DFT results

Within r²SCAN+U, K4ZnPu3O12 (Im-3m) is found to have a formation energy from the elements of -2.39 eV per atom.
Within r²SCAN+rVV10, triclinic ZnInF5·7H2O (P-1) is found to have a formation energy from the elements of -1.50 eV per atom.
orthorhombic YPt2Al5 (Immm) was studied in r2SCAN, where its formation energy from the elements equals -0.93 eV per atom.
When HfPd3 (P63/mmc) is measured, the formation enthalpy is -354 kJ/mol (powder, direct synthesis calorimetry). rhombohedral HfPd3 (R-3m) was studied in r2SCAN, where its formation energy from the elements equals -0.87 eV per atom.
Within r²SCAN+rVV10, triclinic C27H26O5S (P1) is found to have a formation energy from the elements of -0.15 eV per atom.
hexagonal La3NiAlS7 (P63) was studied in r2SCAN, where its formation energy from the elements equals -1.96 eV per atom.
Within r2SCAN, orthorhombic ScMg6Zn6 (Immm) is found to have a formation energy from the elements of -0.14 eV per atom.
Within r²SCAN+rVV10, monoclinic YInS3 (P21/m) is found to have a formation energy from the elements of -1.52 eV per atom.